First-principles data

PET-OMat-S (machine-learned potential) gives YGa2AlN4 (Pm, No. 6) (-1.6% [100] uniaxial strain) an atomic volume of 13 Å³/atom.
CHGNet 0.3.0 (machine-learned potential) gives bcc indium an atomic volume of 28 Å³/atom. In experiments on In (I4/mmm), the volume is 26.02 Å³/atom (diffraction).